We ran DFT (PBE) on B1 KF and found that its energy of formation is -2.71 eV per atom. As measured, it has a formation enthalpy of -568.6 kJ/mol (298 K).
We ran PBE0 on C14 NbMn₂ and found that its volume is 16.4 Å³ per atom.
We ran vdW-DF2 on Zn₂SiO₄-I and found that its lattice constant a is 14.284 Å and its lattice constant c is 9.543 Å. Experimentally, it has a = 13.94, c = 9.309 Å (willemite, phenacite type).
When Co₃Al₂Si₃O₁₂ garnet is calculated with vdW-DF2, the spin moment of Co is 2.55 μB.
We ran DFT (PBEsol) on lacunar spinel GaV₄Se₈ (F4̄3m) and found that its calculated band gap is 0.00 eV. In experiments on it, the band gap is 0.17 eV (cubic lacunar spinel, single crystal, 300 K, infrared reflectivity).
When AlB2-type TaB₂ is calculated with r²SCAN+rVV10, the volume is 9.1 Å³ per atom. Experimentally, it has a volume of 8.81 Å³/atom (diffraction).
We ran rev-vdW-DF2 on CdTe and found that its elastic constant C33 is 48.2 GPa, its elastic constant C44 is 18.2 GPa and its elastic constant C66 is 18.2 GPa. In experiments on it, the C44 is 19.94 GPa (zincblende, 298 K).
We ran vdW-DF-cx on Sr2SnSe5 (P21212) and found that its calculated least direct gap is 0.91 eV.
We ran PBE0 on GaP and found that its isotropic shear modulus is 58.1 GPa, its isotropic Young's modulus is 143 GPa, its isotropic Poisson's ratio is 0.231, its elastic constant C11 is 143 GPa, its elastic constant C12 is 61.3 GPa and its elastic constant C13 is 61.3 GPa. Experiment gives it a shear modulus of 56.5 GPa, a Young's modulus of 142 GPa, a Poisson's ratio of 0.305 (298 K), a C11 of 140.5 GPa (quoted from Yogurtcu et al. 1981) and a C12 of 62 GPa (zincblende, 300 K).
We ran rVV10 on TiAu₂ (I4/mmm) (remark: in its own antiferromagnetic order) and found that its net moment is 0.00 μB per atom.
We ran RPBE on monoclinic LaNbO₄ (remark: of the electrons alone, at long wavelengths) and found that its refractive index is 2.12 and its birefringence is 0.0592. In the lab, it shows a refractive index of 2.087 (at 589 nm, least principal value).
We ran hybrid DFT (HSE06) on SrAl2O4 (P21) and found that its energy of formation is -3.17 eV per atom. In the lab, it shows a formation enthalpy of -2338.9 kJ/mol (298 K).
We ran r²SCAN+rVV10 on Ba₃Ho₂P₄S₁₆ (Pbcn) (remark: 4f levels left out) and found that its calculated least direct gap is 2.69 eV.
When cubic BN is calculated with revTPSS, the bulk modulus is 379 GPa. In experiments on it, the bulk modulus is 400 GPa (cubic).
When ZrSiS (P4/nmm) is calculated with BLYP, the volume is 18.1 Å³ per atom. In the lab, ZrSiS (P4/nmm) shows a volume of 16.95 Å³/atom (diffraction).
When CaB6 (Pm-3m) is calculated with r²SCAN0, the isotropic shear modulus is 96.8 GPa, the isotropic Young's modulus is 242 GPa, the isotropic Poisson's ratio is 0.247, the elastic constant C11 is 471 GPa, the elastic constant C12 is 3.5 GPa and the elastic constant C13 is 3.5 GPa. Experiment gives it a Young's modulus of 451.11 GPa (293 K).
When zinc-blende ZnSe (F-43m) (on the r2SCAN structure) is calculated with r²SCAN with spin-orbit coupling, the calculated least direct gap is 1.74 eV. As measured, it has a band gap of 2.6 eV (0 K).
We ran DFT (PBEsol) on C15 PrPt₂ and found that its lattice constant a is 7.720 Å. Experimentally, it has a = 7.711 Å (MgCu2 type).
We ran DFT (PBE) on demicheleite-(Br) (BiSBr) (remark: it relaxed far from the starting structure) and found that its calculated least direct gap is 1.85 eV. In experiments on BiSBr (Pnma), the smallest direct gap is 2.03 eV (film, photothermal deflection spectroscopy).
We ran revPBE on rhombohedral KIO₃ (remark: it relaxed far from the starting structure) and found that its lattice constant a is 6.458 Å and its lattice constant c is 8.968 Å.
We ran SCAN on cubic perovskite CsSnCl₃ and found that its calculated band gap is 1.01 eV. As measured, it has a band gap of 2.83 eV (cubic perovskite, powder, 300 K, UV-visible diffuse reflectance).
When BaV₂O₆·H₂O (P2₁2₁2₁) (based on the r2SCAN crystal structure) is calculated with an optimally tuned hybrid with spin-orbit coupling, the calculated least direct gap is 6.69 eV.
When La₃CuO₂S₃ (Pnma) is calculated with rVV10, the lattice constant a is 14.179 Å, the lattice constant b is 3.968 Å and the lattice constant c is 12.650 Å. In the lab, it shows a = 14.032, b = 3.934, c = 12.521 Å (diffraction, on the paper's own axes).
When 1T-PtS₂ (P3̄m1) (geometry from r2SCAN plus rVV10 nonlocal correlation) is calculated with G₀W₀@r²SCAN, plus r²SCAN's shift by spin-orbit coupling, the calculated band gap is 1.24 eV. In experiments on it, the band gap is 0.95 eV.
When Zn2GeO4 (R-3) is calculated with LAK, the energy of formation is -1.83 eV per atom.
When LuCd₄O(BO₃)₃ (Cm) is calculated with PBE+D3, the calculated least direct gap is 2.16 eV.
When rock-salt YbTe is calculated with r²SCAN+rVV10 (remark: without LO-TO splitting), the top optical phonon is 123 cm⁻¹. In experiments on YbTe (Fm-3m), the zone-centre TO phonon is 98 cm⁻¹ (IR).
We ran LAK on orthorhombic Ni₂Si and found that its bulk modulus is 188 GPa. In experiments on Ni2Si (Pnma), the bulk modulus is 147 GPa (Pbnm, third-order Birch-Murnaghan fit to 75 GPa, X-ray diffraction).
When CaSi2B2O8 (Pnma) is calculated with DFT-LDA, the calculated band gap is 5.81 eV.
When La₃Si₂ (P4/mbm) is calculated with PBE0, the energy of formation is -0.73 eV per atom.
We ran HSE06+D3 on FeSi-type PdGa and found that its volume is 14.1 Å³ per atom. Measurements on it find a volume of 14.68 Å³/atom (295 K, diffraction).
We ran G₀W₀@r²SCAN on rock-salt BaO (based on the r2SCAN crystal structure) and found that its calculated band gap is 3.84 eV. Experimentally, BaO (Fm-3m) has a band gap of 4.2 eV (single crystal).